Simulation summary

wurtzite beryllium oxide by r2SCAN+rVV10 → formation energy per atom -3.02 eV per atom; vs experimental value: formation enthalpy -611 kJ/mol, or -3.17 eV/atom (from combustion enthalpy of the element)
orthorhombic gadolinium manganite (Pnma, orthorhombic) by HSEsol → lattice parameter a 5.838 Å, length of lattice vector b 7.332 Å, length of lattice vector c 5.278 Å; vs experimental value: a = 5.318, b = 5.866, c = 7.431 Å (orthorhombic distorted perovskite (Pbnm), single crystal, Pbnm setting, on the paper's own axes)
monoclinic chlorate of potash by B3LYP → computed band gap Eg 7.54 eV; vs experimental value: band gap 8.0 eV (reflection and photoemission yield spectra)
zincblende aluminum arsenide by vdW-DF2 → formation energy per atom -0.67 eV per atom; vs experimental value: formation enthalpy -27.8 kcal/mol (298 K)
cubic cadmium sulphide (F-43m, cubic) by HSE06 → computed band gap Eg 2.10 eV; vs experimental value: band gap 2.5 eV (cubic, direct)
Ca12Al14O33 (I-4), on the r2SCAN structure by r2SCANh → computed min. direct gap 2.96 eV; vs experimental value: Ca12Al14O33 (C12A7, I-43d): band gap 7.0 eV
antifluorite potassium sulphide by SCAN → lattice parameter a 7.369 Å; vs experimental value: a = 7.39 Å (fluorite, X-ray diffraction)
trigonal bismuth telluroiodide (P3m1, trigonal) by PBEsol (remark: of the electrons alone, at long wavelengths) → refr. index 3.55, birefringence Δn 0.747
trigonal barium magnesium tantalate (P-3m1, trigonal) by vdW-DF-cx → lattice parameter a 5.764 Å, length of lattice vector c 7.083 Å; vs experimental value: a = 5.774, c = 7.094 Å (1:2 ordered hexagonal perovskite)
D8m pentavanadium trisilicide by MACE-MPA-0 (a learned potential that was trained on PBE), at its own relaxed structure and not DFT's → formation energy per atom -0.58 eV per atom; vs experimental value: formation enthalpy -395 kJ/mol
half-Heusler MnNiSb (F-43m) by HSE06+D3 → lattice parameter a 5.841 Å; vs experimental value: a = 5.929 Å
B20 CoSi (P213) by rVV10 → magnetization M 0.00 Bohr magnetons per atom
rutile manganese(II) fluoride by optB86b-vdW → lattice parameter a 4.880 Å, length of lattice vector c 3.306 Å; vs experimental value: a = 4.865 Å (rutile, X-ray diffraction)
B2 LuPd by r2SCAN → magnetization M 0.00 Bohr magnetons per atom
Na2Ga2GeS6 (Fdd2) by PBE0 → lattice parameter a 12.560 Å, length of lattice vector b 22.744 Å, length of lattice vector c 7.412 Å; vs experimental value: a = 12.405, b = 22.73, c = 7.274 Å (single crystal, 293 K, single-crystal X-ray diffraction, on the paper's own axes)
monoclinic Li2In2GeS6 (Cc, monoclinic) by PBEsol → average volume per atom 22.3 A^3/atom; vs experimental value: volume 22.29 Å³/atom (296 K, diffraction)